When a GaP(100) slab (P4_2/mnm, #136) (13.3 Å film) is calculated with r2SCAN meta-GGA, the electron affinity is 3.91 eV. Experimentally, GaP (F-43m) has an electron affinity of 3.4 eV ((100) face, cleaned and annealed surface, UV photoemission). When ordered Cd0.2Zn0.8S (Imm2, #44) is calculated with PET-MAD-S 1.6 (machine-learned potential), the formation energy is -0.98 eV/atom. When Hf4Zr12AsP15 (I4/mmm) is calculated with r2SCAN+rVV10, the density of states within about 0.4 eV of the Fermi level is 0.430 states/eV per atom. We ran r2SCAN meta-GGA on a SnInAg(110) slab (F-43m, #216) (11.7 Å film) and found that its work function is 4.29 eV. We ran DFT (PBEsol) on Si_Ge in GaBaGe (P6_3/mmc, #194) (25% Si) and found that its density of states within about 0.4 eV of the Fermi level is 0.482 states/eV per atom. When Y4PtAu3 (Pmm2) is calculated with r2SCAN+D3(BJ)+SOC, the density of states within about 0.4 eV of the Fermi level is 0.610 states/eV per atom. When S_Se in SnHf4C2Se (P-6m2, #187) (1 in 4) is calculated with DFT (PBEsol), the substitution energy is -0.71 eV. We ran MACE-MPA-0 (machine-learned potential) on Ni2Zn2Ge (P-3m1) and found that its shear modulus (Hill average) is 51.18 GPa, its Young's modulus (Hill average) is 134.4 GPa, its elastic constant C11 is 190.5 GPa, its elastic constant C12 is 101.2 GPa, its elastic constant C13 is 71.21 GPa and its elastic constant C33 is 211.2 GPa. We ran HSE06 hybrid DFT on Y substituting for U in U2Co2In (P4/mbm) (1 in 12) (remark: doubtful: it includes the strain energy of another functional's geometry) and found that its substitution energy is -1.52 eV. We ran MACE-MPA-0 (machine-learned potential) on the (110) surface of Ta5VMo4 (P4/mmm) (6.8 Å film) and found that its surface energy is 2.66 J/m2. We ran HSE06 hybrid DFT on neutral V_Se (3-fold site) in Ga2SSe2 (Cm, #8) (30-atom cell) and found that its calculated widest gap near the Fermi level is 0.865 eV and its calculated gap between filled and empty levels is 0.865 eV. We ran GAM on a neutral Si vacancy in CuGaSiSe4 (I-4) (35-atom cell, from the pure elements) and found that its formation energy is 2.35 eV. When Cd_Ag in InAg2Mg (Fm-3m, #225) (1 in 16) is calculated with DFT-LDA (remark: doubtful), the density of states within about 0.4 eV of the Fermi level is 0.262 states/eV per atom. We ran SevenNet-0 (machine-learned potential) on Ga_Zn (site 2 of 2) in Zn2CdTe3 (C222_1, #20) (1 in 8) and found that its substitution energy is 0.29 eV. When N substituting for O in SrIn2O4 (Fd-3m) (1 in 16) is calculated with AM05, the net spin moment of the cell is 0.999 μB and the largest spin moment on one atom is 0.523 μB. When ZnTl2F4 (I4/mmm, #139) is calculated with DFT (PBEsol), the formation energy is -1.96 eV/atom. We ran HISS on a PdFeYSi2(100) slab (I-4m2, #119) (9.9 Å film) (remark: doubtful) and found that its work function is 4.28 eV. When CaPdP (Pmc21) is calculated with r2SCAN meta-GGA, the lattice constant a is 4.287 Å, the lattice constant b is 8.371 Å, the lattice constant c is 6.624 Å, the density is 4.959 g/cm³, the mean distance to the nearest neighbour is 2.546 Å and the mean distance from Ca to its 10 nearest neighbours is 3.093 Å. When neutral Cs_Rb (site 1 of 3) in ordered Cs0.5Rb1.5CdSn (Pm, #6) (32-atom cell) is calculated with r2SCAN meta-GGA, the mean outward shift of the defect site's first shell of neighbours is 0.020 Å and the largest shift of a host atom is 0.131 Å. We ran HSE06 hybrid DFT on GaPd2Y (Pnma, #62) and found that its calculated band gap is 0.00 eV. When a ZrCdF6(001) slab (Fm-3m, #225) (8.4 Å film) is calculated with HSE06 hybrid DFT, the calculated smallest direct gap is 7.789 eV. We ran vdW-DF2 on neutral Sb_Ge (site 2 of 2) in La8Ge5Sb (I-4, #82) (28-atom cell) and found that its density of states within about 0.4 eV of the Fermi level is 0.735 states/eV per atom. When an AgCa2(110) slab (Pnma, #62) (5.3 Å film) is calculated with DFT (PBEsol), the work function is 2.86 eV. When neutral V_Sb (site 1 of 3) in Sb3AsTe3 (C2/m, #12) (42-atom cell) is calculated with rVV10, the density of states within about 0.4 eV of the Fermi level is 0.268 states/eV per atom. When CuBaPS4 (I-4, #82) is calculated with SCAN+rVV10 (remark: doubtful), the hole mass (harmonic mean over directions) is 3.241 m_e. We ran r2SCAN meta-GGA on neutral V_Si in Fe2CaSi2 (I4/mmm, #139) (25-atom cell) and found that its mean outward shift of the defect site's first shell of neighbours is -0.024 Å and its largest shift of a host atom is 0.320 Å. We ran HSE06 hybrid DFT on ScTlGeCl6 (P312) and found that its lattice constant a is 6.775 Å, its lattice constant c is 7.074 Å, its density is 3.158 g/cm³, its mean distance to the nearest neighbour is 2.604 Å and its shortest distance between two atoms is 2.499 Å. When Nb3K2RbO9 (P3m1, #156) is calculated with DFT (PBEsol), the formation energy is -2.58 eV/atom. When a film, in (110) orientation, of AlRu4Ta2Ti (about 9 Å thick, with Ag for the outermost Al) is calculated with r2SCAN meta-GGA, the density of states within about 0.2 eV of the Fermi level is 0.603 states/eV per atom. We ran HSE06 hybrid DFT on the (001) surface of RhBiSe (P213) (6.3 Å film) and found that its calculated smallest direct gap is 0.323 eV. We ran r2SCAN+SOC on a MoVSi(10-10) slab (P-62m, #189) (17.2 Å film) (remark: doubtful: it includes the strain energy of another functional's geometry) and found that its surface energy is 2.61 J/m2. When Pd substituting for Te (4-fold site) in Ga2Te5 (I4/m) (1 in 20) is calculated with rev-vdW-DF2, the calculated widest gap near the Fermi level is 0.985 eV and the calculated gap between filled and empty levels is 0.985 eV. In experiments on Ga2Te5 (I4/m), the smallest direct gap is 1.36 eV (film, optical absorption corrected for scattering).